Computed values

1. InAuO (P4222): MACE-MPA-0 (machine-learned potential) V/N 21 Å3/atom
2. ordered Mo3Ga0.5Al0.5 (Pm-3, cubic): PET-OMat-S (machine-learned potential) B_0 214 GPa
3. GeSi5 (P3m1, trigonal), +2% axial strain in the [0001] direction: GFN1-xTB (tight binding) electron effective mass 0.32 m0
4. ordered Ge0.75Si0.25O2 (P2/m, monoclinic), biaxially strained by +1.6% in the (010) plane: rigid-ion Morse (force field) V/N 9 Å3/atom
5. KCu2AuO2 (Imm2, orthorhombic): DFT-PBE V/N 20 Å3/atom
6. Ba8Sb4OH2 (I4/mmm, tetragonal): DFT-PBEsol (remark: doubtful) unit-cell edge length a 5.134 Å; vs measured: a = 5.153, c = 37.917 Å (X-ray diffraction)
7. LaBiSc2O6 (P3m1, trigonal): SevenNet-l3i5 (machine-learned potential) elastic modulus C11 155.7 GPa, elastic modulus C12 140.5 GPa, elastic modulus C13 69.95 GPa, elastic modulus C33 117.6 GPa, elastic modulus C44 44.69 GPa
8. PtPdSi (F-43m): PET-OMat-S (machine-learned potential) V/N 16 Å3/atom
9. AgTl2CrF6 (Fm-3m): DFT-r2SCAN maximum local spin moment 2.880 Bohr magnetons
10. GeSSe, sheet, on the lattice of HfSSe: vdW-DF-C09 (remark: doubtful) E_vac − E_CBM 5.9 eV
11. HfZrNi2Si4 (Pm, monoclinic): DFT (LDA) N(E) within ~0.2 eV of E_F 0.281 states/eV per atom
12. In3GaSe3S, freestanding sheet, strained -1.2% along both in-plane axes: DFT-r2SCAN (remark: doubtful) E_vac − E_CBM 3.8 eV
13. MnZnO2 (P3m1, trigonal): DFT-PBEsol unit-cell edge length a 3.290 Å, c-axis lattice parameter 5.328 Å, mass per unit volume 5.065 g/cm3, average nearest-neighbor distance ⟨d_NN⟩ 1.994 Å, d_min(Mn–first shell) 2.024 Å, maximum first-shell Mn–neighbour separation r_max 2.028 Å
14. ScCu2AlO4 (C2/m, monoclinic): DFT-PBEsol lowest optical phonon frequency at Γ (imaginary shown as negative) 91.93 cm^-1, mean electronic dielectric constant ε_∞ 5.977, directionally averaged long-wavelength refractive index 2.445
15. TiVO4 (P-421m, tetragonal), -3% axial strain in the [001] direction: DFT-PBE N(E) within ~0.4 eV of E_F 0.383 states/eV per atom, spin polarization near the Fermi level 79.48 %, maximum local spin moment 0.709 Bohr magnetons
16. spinel zinc thiochromite, NM calculation: PBE+U (remark: doubtful: it includes the strain energy of another functional's geometry) ΔE vs. ferromagnetic start 2840 meV per Cr atom
17. CdZnSSe (P3m1): DFT-PBE (remark: without LO-TO splitting) top zone-centre optical mode 281 cm^-1
18. ordered Ga0.8Al0.2N (I-4m2, tetragonal), biaxially strained by +1.5% in the (100) plane: DFT-PBEsol electron effective mass 0.17 m0
19. ZrNb3O8 (Pmmm, orthorhombic), with the lattice vectors of ZrHf3O8: DFT-PBEsol calculated energy gap 0.0 eV
20. corundum-type In2O3 (R-3c), +2% biaxial strain in the (0001) plane: DFT-PBE lowest optical phonon frequency at Γ (imaginary shown as negative) 114.5 cm^-1
21. MnFeV4O12 (C2, monoclinic): PBE+U magnetic moment 0.5 μ_B/atom
22. Bi2RuScO6 (P4/mmm), at 8 GPa: PET-OMat-S (machine-learned potential) V/N 12 Å3/atom
23. Ta3Ru3P2 (Pm, monoclinic): PET-OMat-S (machine-learned potential) (remark: doubtful: it relaxed to a cell whose proportions differ from the given one's by over 8%; without LO-TO splitting) top zone-centre optical mode 415 cm^-1
24. ordered PbS0.5Te0.5 (Pm, monoclinic): DFT-PBEsol V/N 31 Å3/atom